## Nb2S3Se, 2D sheet
r²SCAN results
mean density of states in a window of roughly ±0.2 eV centred on EF: 0.760 states/eV per atom

## BAlN2 (space group P3m1)
GGA-PBE results
ε(0): 9.7

## GaVC2 (space group P63mc)
GGA-PBE results
calculated Eg^dir: 0.800 eV

## PbGeO3 (space group R32)
MACE-MPA-0 (machine-learned potential) results
bulk modulus B: 126 GPa
experimental value: PbGeO3 (Pm-3m): bulk modulus 196 GPa (powder, Birch-Murnaghan fit to diamond-anvil-cell P-V data)